{"formula": "Ba4Ag3Ga", "sg": "Pmm2", "case": "(001) surface, ending in Ba over Ga", "xc": "r²SCAN", "WF [eV]": 2.1}
{"formula": "orthorhombic FePt5", "sg": "Cmmm, No. 65", "case": "(1 3 1)-oriented surface, outermost layer FePt5, subsurface FePt5", "xc": "r²SCAN", "WF [eV]": 5.4}
{"formula": "hexagonal FeSn", "case": "(10-10)-oriented surface, outermost layer Sn, subsurface 2 Fe", "xc": "r²SCAN", "WF [eV]": 4.2, "measured": "FeSn (hexagonal kagome (alternating Fe3Sn and Sn2 layers), P6/mmm): work function = 4.1 eV (film, (0001) face, secondary electron cut-off photoemission)"}
{"formula": "Cu2FeSnS4", "sg": "P-42m", "case": "(111) surface, ending in Cu2FeSn over S", "xc": "r²SCAN", "WF [eV]": 4.3}
{"formula": "B2 YAu", "sg": "Pm-3m, No. 221", "case": "(1 1 1)-oriented surface, outermost layer Y, subsurface Au", "xc": "r²SCAN", "WF [eV]": 2.5}
{"formula": "Ce3Ga4Cl", "sg": "I4/mcm", "case": "(101) surface, ending in Ga over CeGa", "xc": "r²SCAN", "WF [eV]": 3.5}
{"formula": "orthorhombic NbIrSi", "sg": "Pnma, No. 62", "case": "(2 1 0)-oriented surface, outermost layer Si, subsurface Nb", "xc": "r²SCAN", "WF [eV]": 4.7}
{"formula": "monoclinic Ca2NiZn", "sg": "P2_1/m, No. 11", "case": "(0 0 1)-oriented surface, outermost layer Ca, subsurface Zn", "xc": "r²SCAN", "WF [eV]": 2.5}